* Ti$_{2}$Sn$_{3}$S$_{6}$Se$_{4}$ (space group P3m1): r2SCAN+D3(BJ) conduction-band effective mass 0.99 m_0
* Hf2V6SiGe3 (space group C2): OFR2 near-Fermi-level density of states (DOS, window half-width ≈ 0.4 eV) 0.856 states/eV per atom
* rhombohedral K1 P3 Zn4 (space group R-3m, no. 166): HSE06 computed lowest direct band-gap energy E$_{dir}$ 1.382 eV
* Ti$_{5}$WCo$_{4}$ (space group P4/mmm), at 2.5 GPa: EAM (force field) atomic volume 15 Å3/atom
* Mo$_{2}$CrRuN$_{4}$ (space group P-3m1), P-3m1 order with 9% unlike pairs: PBEsol+DMFT maximum long-time d-shell magnetic moment in the paramagnetic phase 1.074 μ_B, max. instantaneous d moment 2.159 μ_B, m*/m$_{band}$ 1.441
* TaRh$_{3}$ (space group P6$_{3}$/mmc): PBEsol near-Fermi-level density of states (DOS, window half-width ≈ 0.2 eV) 0.646 states/eV per atom, isotropic shear modulus μ (Hill approximation) 151.0 GPa, E$_{Hill}$ 386.5 GPa, elastic constant C$_{11}$ 504.7 GPa, elastic constant C$_{12}$ 185.9 GPa, elastic constant C$_{13}$ 174.8 GPa
* CdSnO$_{2}$ (space group Pmm2), at 4 GPa: rVV10 atomic volume 17 Å3/atom
* RbPtF6 (space group R-3m): SevenNet-l3i5 (machine-learned potential) atomic volume 17 Å3/atom
* BiAsSe (space group Pnma): r2SCAN length of lattice vector a 8.203 Å, lattice constant b 3.893 Å, lattice parameter c 10.33 Å, mass density 7.308 g cm⁻³, mean nearest-neighbour (NN) spacing 2.684 Å
* Ag$_{2}$GeS$_{3}$ (space group Cmc2$_{1}$), +0.8% biaxial strain in the (100) plane: GW (G₀W₀@r2SCAN) computed lowest direct band-gap energy E$_{dir}$ 1.782 eV [experimental value: unstrained Ag2GeS3 (Cmc21): smallest direct gap = 2.13 eV (powder, UV-vis diffuse reflectance)]
* LiTaSe$_{3}$ (space group R3c): r2SCAN atomic volume 22 Å3/atom
* Sc5PdGa4 (space group P4/mmm): PET-OMat-S (machine-learned potential) lowest optical-branch frequency at the BZ center (negative for an imaginary mode) 62.68 cm^-1
* Sr$_{2}$SiCN$_{4}$ (space group C2/m): PBEsol (remark: without LO-TO splitting) highest phonon wavenumber at q = 0 (without LO–TO splitting) 2010 cm^-1
* MoPd3Si2 (space group P4/mmm): SevenNet-l3i5 (machine-learned potential) elastic constant C$_{11}$ 194.4 GPa, elastic constant C$_{12}$ 147.8 GPa, elastic constant C$_{13}$ 163.2 GPa, elastic constant C$_{33}$ 187.2 GPa, elastic constant C$_{44}$ -35.75 GPa
* face-centered cubic Ar: rVV10 (remark: doubtful: two programs disagree under rVV10) atomic volume 35 Å3/atom
* high quartz (SiO$_{2}$): HSE06@PBE computed E$_{gap}$ 7.4 eV [experimental value: SiO2 (amorphous, fused silica): band gap = 9.0 eV (298 K)]